First-principles data

Formula; Method; Mean atomic volume [A^3/atom]; measured
marcasite-type FeSe2; PBE; 16.7; volume = 16.51 Å³/atom (148 K, diffraction)